- ordered Ca2Se0.5S2.5 (Cm): PET-OMAD-S (machine-learned potential) cell volume per atom 22.0 Å³/atom
- CaAg4P2 (Cmmm), +1.6% biaxial strain in the (001) plane, other dimensions held: HSE06 hybrid DFT (remark: without LO-TO splitting) ω_max(Γ) 389 cm^-1
- MoHfCN (P31m): PET-OMAD-S (machine-learned potential) cell volume per atom 11.7 Å³/atom
- AuCu4In3 (Pmm2): PET-OMAD-S (machine-learned potential) E_f 0.09 eV per atom
- rutile SnO2 (P42/mnm), +1.6% uniaxial strain along [110]: HSE06 hybrid DFT mean ε_trans -0.197 %
- Ni2HfAs2 (P-3m1): HSE06 hybrid DFT E_f -0.68 eV per atom
- PbGeO4 (P-42_1m): BLYP E_f -1.13 eV per atom
- WCa3O6 (P2_1/c): r2SCAN meta-GGA (remark: without LO-TO splitting) ω_max(Γ) 812 cm^-1; vs observed: highest zone-centre phonon = 811 cm⁻¹ (powder, Raman)
- BeHF (I212121), -1% biaxial strain in the (100) plane: r2SCAN meta-GGA calculated E_gap 7.05 eV
- NaHS (Cmcm): WC calculated E_gap 2.94 eV
- Ga5P3Sb2 (I-4m2): r²SCAN+D4 cell volume per atom 23.1 Å³/atom
- Ca4AsSbO (I4mm): PBEsol+D3 bulk modulus K 56 GPa